Calculated properties

Within PBE, SnNiTi2 (Ama2) (using the Mn2NiSn cell parameters) is found to have a mean distance to the nearest neighbour of 2.518 Å and a mean distance from the Ti site to its 12 nearest neighbours of 2.714 Å.
zinc-blende CdTe (F-43m) was studied in PBEsol, where its bulk modulus equals 42 GPa. As measured, CdTe (F-43m) has a bulk modulus of 43.7 GPa.
GeSiCSn (R3m) was studied in LAK (remark: doubtful: it includes the strain energy of another functional's geometry), where its formation energy equals 0.39 eV/atom.
Within LDA, CaF2-type NiSi2 ((001) in-plane biaxial strain of +1.5%, no out-of-plane cell relaxation) is found to have a lowest optical phonon at the zone centre (negative if imaginary) of 293.4 cm⁻¹.
Within PBEsol, Fe2PtPdNi4 (Pmmm) (+1% biaxial strain in the (001) plane) is found to have a volume of 12.0 Å³/atom.
Within SevenNet-0 (machine-learned potential), LiSbOSe (R3m) is found to have a formation energy of -0.84 eV/atom.
Al2GaN3 (P3m1) (+1% (11-20) biaxial strain) was studied in PBEsol (remark: without LO-TO splitting), where its highest zone-center phonon equals 756 cm-1.
Within PBE+U, Ca4CrO6 (C2/c) is found to have a lattice constant a of 9.163 Å, a lattice constant b of 9.244 Å, a lattice constant c of 6.589 Å and a β of the conventional cell of 90.90 °.